Computed values

Calculations on cubic PbHfO$_3$ (relaxed from Pm-3m) with PBE yield a calculated bandgap energy of 2.4 eV. Experiment gives PbHfO3 (perovskite, Pbam) a band gap of 3.4 eV (optical measurement).